DFT results

According to DFT-LDA, Na2SeO (P63mc) has a crystal density of 3.355 g/cm³, a mean nearest-neighbour (NN) spacing of 2.246 Å, a lattice parameter a of 4.159 Å, a lattice parameter c of 9.315 Å and a first-shell ⟨d⟩ at the Na site of 2.763 Å.
According to DFT (PBE), the rubidium molybdenum ruthenium arsenide RbMoRuAs2 (I-4m2) (+2.4% strain along [110], no Poisson relaxation) has a DOS near EF (about ±0.2 eV) of 0.639 states/eV per atom, an energy relative to the unstrained structure of 3.498 meV atom⁻¹ and a uniaxial normal stress (compression negative) of 2.178 GPa.
According to WC, Hg7SeSTe5 (Cm) has a volume per atom of 31.5 A^3/atom.
As measured, Pb (Fm-3m) at ambient pressure has a plasma energy of 7.36 eV (Drude fit by eye to infrared optical constants). According to DFT-LDA, Pb (Fm-3m) (at 1 GPa) has a DOS near EF (about ±0.2 eV) of 0.486 states/eV per atom, an average Fermi velocity of 14.38 10⁵ m/s, a ħω_p (directional average) of 9.586 eV and a ρ0λ averaged over transport directions of 7.881 10⁻¹⁶ Ω m².
According to PET-OMAD-S (machine-learned potential), ZnHg6SeTe6 (R3m) ([0001] axis strained uniaxially by -1%) has an energy relative to the unstrained structure of 0.506 meV atom⁻¹ and a uniaxial normal stress (compression negative) of -0.514 GPa.
According to DFT (PBEsol), the magnesium zinc oxide Mg6ZnO7 (C2/m) ((100) in-plane biaxial strain of -1%) has an energy relative to the unstrained structure of 2.464 meV atom⁻¹ and a mean in-plane stress σ∥ (positive = tensile) of -3.949 GPa.
According to DFT (PBE), In2GaN3 (I-4m2) has a crystal density of 6.490 g/cm³, a mean nearest-neighbour (NN) spacing of 2.090 Å, a lattice parameter a of 3.441 Å, a lattice parameter c of 14.75 Å and a N-site bond length averaged over the 4 nearest neighbours of 2.117 Å.
According to MACE-MPA-0 (machine-learned potential), the mercury oxide Hg2O (Pn-3m) (at 1.5 GPa) has a volume per atom of 23.5 A^3/atom.
According to DFT (PBEsol), ordered In0.75Ga0.25P (Cmmm) has a volume per atom of 19.4 A^3/atom.
At the DFT (PBEsol) level, the tin lead germanide SnPbGe2 (Pmm2) ((100) in-plane biaxial strain of -0.8%) (remark: without LO-TO splitting) shows an ω_max(Γ) of 220 1/cm.
According to r2SCAN meta-GGA, Cd5ZnSSe5 (Cm) (-1.2% uniaxial strain along [010]) has a mh* (harmonic average over directions) of 0.265 m0, an energy relative to the unstrained structure of 0.677 meV atom⁻¹ and a uniaxial normal stress (compression negative) of -0.594 GPa.
According to GLLB-SC, Ge2As2Te5 (P-3m1) (+3% uniaxial strain along [11-20], other dimensions held) has a calculated band gap Eg of 0.40 eV.
At the rev-vdW-DF2 level, AlBNAs (P3m1) shows a ΔHf of -0.34 eV atom⁻¹.
According to DFT-LDA, ZrTi2N3 (P-3m1) (at 7.5 GPa) has a softest optical mode frequency at q = 0 (negative if unstable) of 185.9 1/cm.
According to DFT (PBEsol), the tantalum oxide Ta2O5 (Cmmm) ([100] axis strained uniaxially by +1.6%) has a mh* (harmonic average over directions) of 2.174 m0.
At the r2SCAN meta-GGA level, intermetallic K4AgAuBi2 (C2/m) ((100) in-plane biaxial strain of +0.5%) shows a mh* (harmonic average over directions) of 1.247 m0, an energy relative to the unstrained structure of 0.138 meV atom⁻¹ and a mean in-plane stress σ∥ (positive = tensile) of 0.123 GPa.